Formula, Symmetry, expt., Method, V/N [A^3/atom]
In2SbAs, P-4m2, -, r2SCAN+rVV10, 31.3
SmMo2O7F, P2/c, -, r2SCAN meta-GGA, 15.3
Y4CoSb, P2_1/m, -, r2SCAN meta-GGA, 26.8
C5H6Br2N2O2, Pnma, "volume 12.37 Å³/atom (291 K, diffraction)", r2SCAN+rVV10, 11.4
Y2NiGa3, Cm, -, r2SCAN meta-GGA, 19.0
InGa2Te4, P-42m, -, r2SCAN+rVV10, 32.9
Ba2Pd3ZnSb4, P-4m2, -, r2SCAN+rVV10, 24.4
CsAgThS3, Cmcm, -, r2SCAN+rVV10, 28.4